First-principles data

Calculations on LaY3Ge2Mo2O16 [C2] (+3% biaxial strain in the (010) plane, other dimensions held) with HSE06 yield a calculated smallest direct gap of 3.664 eV.

With PBEsol+D3(BJ), we obtain for rhombohedral C5N4 [R3c] (external pressure of 3 GPa) a calculated band gap of 5.00 eV.

With HSE06, we obtain for Sr3V2O8 [R-3m] (+1% biaxial strain in the (10-10) plane) a calculated smallest direct gap of 5.534 eV, an energy relative to the unstrained cell of 1.295 meV/atom and a mean in-plane stress, positive in tension of 1.597 GPa. In experiments on unstrained Sr3V2O8 (rhombohedral, R-3m), the optical gap is 3.85 eV (fundamental absorption boundary, optical absorption).

With r2SCAN-L, we obtain for rhombohedral B13P2 [R-3m] (remark: doubtful: it includes the strain energy of another functional's geometry) an energy of formation of 0.07 eV/atom. When B13P2 (R-3m) is measured, the formation enthalpy is -167 kJ/mol, or -0.115 eV/atom (298 K).

Calculations on wurtzite CdSe [P63mc] with LDA yield a hole mass (harmonic mean over directions) of 0.147 m_e. In experiments on it, the hole mass is 0.6 m_e.

Calculations on SrCaNi4F12 [C2/m] (+2% biaxial strain in the (001) plane) with r²SCAN yield a volume of 13.5 Å³/atom.

With r²SCAN, we obtain for orthorhombic TaB [Pnma] a volume of 11.2 Å³/atom. Measurements on TaB (Cmcm) find a volume of 11.21 Å³/atom (diffraction).

Calculations on Sr2CoGe [R3m] (+1% uniaxial strain along [0001]) with r²SCAN yield a lattice constant a of 4.146 Å, a lattice constant c of 25.07 Å, a density of 4.096 g/cm³, a mean distance to the nearest neighbour of 2.790 Å, a shortest distance from Sr to its first shell of neighbours of 3.185 Å and a longest distance from Sr to its first shell of neighbours of 3.187 Å.

With optB88-vdW, we obtain for wurtzite ZnSe (under uniaxial strain of -2.25% in the [1-100] direction) a volume of 23.3 Å³/atom. Measurements on unstrained ZnSe (P63mc) find a volume of 22.39 Å³/atom (diffraction).

With HSE06+BSE, we obtain for CsInZnF6 [P312] a binding energy of the lowest direct exciton of 2.027 eV, an energy of the lowest bright exciton of 5.382 eV and a refractive index at 589 nm with excitons of 1.523.

Calculations on tetragonal NiCuTi4 [P4/mmm] (external pressure of 4 GPa) with HSE06 yield a calculated band gap of 0.00 eV.

With GGA-PBEsol, we obtain for trigonal HgZnMg4As4 [P3m1] a median energy of the optical transitions of 2.833 eV.

Calculations on cubic IrMn3 [Pm-3m] with LDA yield a net moment of 0.00 μB/atom.

With MS0, we obtain for monoclinic Au4Cr [C2/m] a density of states within about 0.4 eV of the Fermi level of 0.414 states/eV per atom and a largest spin moment on one atom of 3.699 μB. In experiments on Au4Cr (Au4X structure, I4/m), the ordered moment is 3.2 μB (for Cr, literature magnetic measurement).

Calculations on monoclinic C2H6Cd [P21/c] with r2SCAN+D3(BJ)-ATM yield a mean electron mass of 0.94 m_e.

Calculations on Sc2PdNi3Al2 [P3m1] with PET-OMat-S (machine-learned potential) yield an energy of formation of -0.67 eV/atom.

With GGA-PBEsol, we obtain for rhombohedral Zn4SnSe2Te3 [R3m] a density of 6.087 g/cm³, a mean distance to the nearest neighbour of 2.616 Å, a lattice constant a of 4.119 Å, a lattice constant c of 51.31 Å and a mean distance from the Zn site to its 6 nearest neighbours of 2.859 Å.

With r²SCAN, we obtain for KGaBr6 [P1] (-3% uniaxial strain along [001]) (remark: doubtful) a hole mass (harmonic mean over directions) of 2.573 m_e.

Calculations on ErAlB2O6 [R-3] with SevenNet-0 (machine-learned potential) (remark: without LO-TO splitting) yield a top optical phonon of 1210 cm-1.

With r²SCAN, we obtain for Ge5Si5C2 [Cm] (+1.6% uniaxial strain along [010]) a lattice constant a of 19.03 Å, a lattice constant b of 3.696 Å, a lattice constant c of 6.408 Å, a density of 4.110 g/cm³, a mean distance to the nearest neighbour of 2.146 Å and a shortest distance from Si to its first shell of neighbours of 1.974 Å.

Calculations on tetragonal Cd5IrFe4 [P4/mmm] with MS-B86bl yield a density of states within about 0.2 eV of the Fermi level of 0.535 states/eV per atom, a spin polarisation near the Fermi level of -33.58 % and a largest spin moment on one atom of 2.860 μB.

With r2SCAN+D3(BJ), we obtain for trigonal In5SbS4Te5 [P3m1] (constrained to the Bi5SbS4Te5 lattice) a density of states within about 0.4 eV of the Fermi level of 0.265 states/eV per atom.

With HISS, we obtain for TlPrCdSe3 [Cmcm] a net moment of 0.33 μB/atom.

Calculations on In2SnS5 [P1] with AM05 yield a mean electron mass of 0.30 m_e.

With HSE06, we obtain for trigonal MoSiGe [P3212] (biaxially strained by -0.75% in the (11-20) plane) a calculated band gap of 0.50 eV.

With PET-OMat-S (machine-learned potential), we obtain for orthorhombic MnHf2CrZr2 [Cmcm] an energy of formation of 0.06 eV/atom.

Calculations on monoclinic NaSbS2 [C2/m] (biaxially strained by +3% in the (001) plane) with r²SCAN yield a lattice constant a of 13.10 Å, a lattice constant b of 5.716 Å, a lattice constant c of 5.855 Å, a density of 3.560 g/cm³, a mean distance to the nearest neighbour of 2.575 Å and a shortest distance from Sb to its first shell of neighbours of 2.405 Å. Experiment gives unstrained NaSbS2 (β, NaCl type, high-temperature modification, Fm-3m) a density of 3.6 g/cm³ (X-ray density).

Calculations on trigonal AlBNAs [P3m1] with rVV10 yield a volume of 12.9 Å³/atom.

With RPA@r2SCAN, we obtain for CaMoO4 [P4/nbm] an energy of formation of -2.58 eV/atom. In the lab, CaMoO4 (I41/a) shows a formation enthalpy of -369.5 kcal/mol (298 K).

With B3PW91, we obtain for rhombohedral CdZnCaSeO6 [R3] a median energy of the optical transitions of 11.18 eV.

With PET-OMAD-S (machine-learned potential), we obtain for Sr2Pt3LiAs4 [P-4m2] (remark: without LO-TO splitting) a top optical phonon of 414 cm-1.

Calculations on CH6BF4N3 [R3m] (at 2 GPa) with GAM yield a mean electron mass of 2.23 m_e.